{"formula": "Eu2HF4", "sg": "R-3m", "xc": "DFT-r2SCAN", "formation energy [eV per atom]": -3.48}
{"formula": "IrSnTlBr6", "sg": "R3", "xc": "vdW-DF-cx", "volume [Å³ per atom]": 28.7}
{"formula": "cesium tetrachloropalladate(II)", "sg": "C2/m", "xc": "HSEsol", "calculated band gap [eV]": 3.44}
{"formula": "uranium dibismuthide", "sg": "P4/nmm", "xc": "r²SCAN+rVV10", "largest atomic moment [μB]": 2.49, "magnetisation [T]": 0.00, "size of the spin polarisation at Fermi level [%]": 0.0, "lead of parallel spins over the best other order [meV per magnetic atom]": -41, "measured": "ordered moment = 2.1 μB (for U)"}